| crystal | symmetry | case | experimental value | functional | computed smallest direct gap [eV] |
|---|---|---|---|---|---|
| beta-tridymite SiO2 | P63/mmc | +2% biaxial strain in the (0001) plane | unstrained SiO2 (P42/mnm): optical gap 8.75 eV (single crystal, 290 K, optical absorption threshold) | PBE+D3(BJ) | 5.241 |
| Y9Sc2InN12 | C2/m, monoclinic | ε_[001] = +3%, uniaxial | - | RPBE | 1.030 |
| Sn3SiGe5C9 | P31m | - | - | PBEsol+D3(BJ) | 1.801 |
| Hf5S6Se4 | Cm, monoclinic | -3% (001) biaxial strain | - | rev-vdW-DF2 | 0.488 |
| tetragonal YOCl | P4/nmm | -1.5% biaxial strain in the (001) plane | - | GW (G₀W₀@PBEsol) | 6.569 |
| BaSrHf2O6 | I-42m, tetragonal | - | - | HSE06@PBE | 5.733 |
| marcasite FeS2 | Pnnm, orthorhombic | +3% (001) biaxial strain | - | r2SCAN | 1.409 |
| ZrSiC2 | R3m, rhombohedral | +1.2% (0001) biaxial strain | - | HSE06@PBE | 1.858 |
| wurtzite CdSe | - | - | band gap 1.75 eV (wurtzite, 300 K) | PBEsol | 0.530 |
| WO2F2 | Pmc2_1, orthorhombic | - | - | LDA | 2.983 |
| ZrNF | F-43m, cubic | - | - | GW (G₀W₀@PBE) | 5.018 |
| HfZrTi2O8 | I-4 | - | - | GW (G₀W₀@PBE) | 5.047 |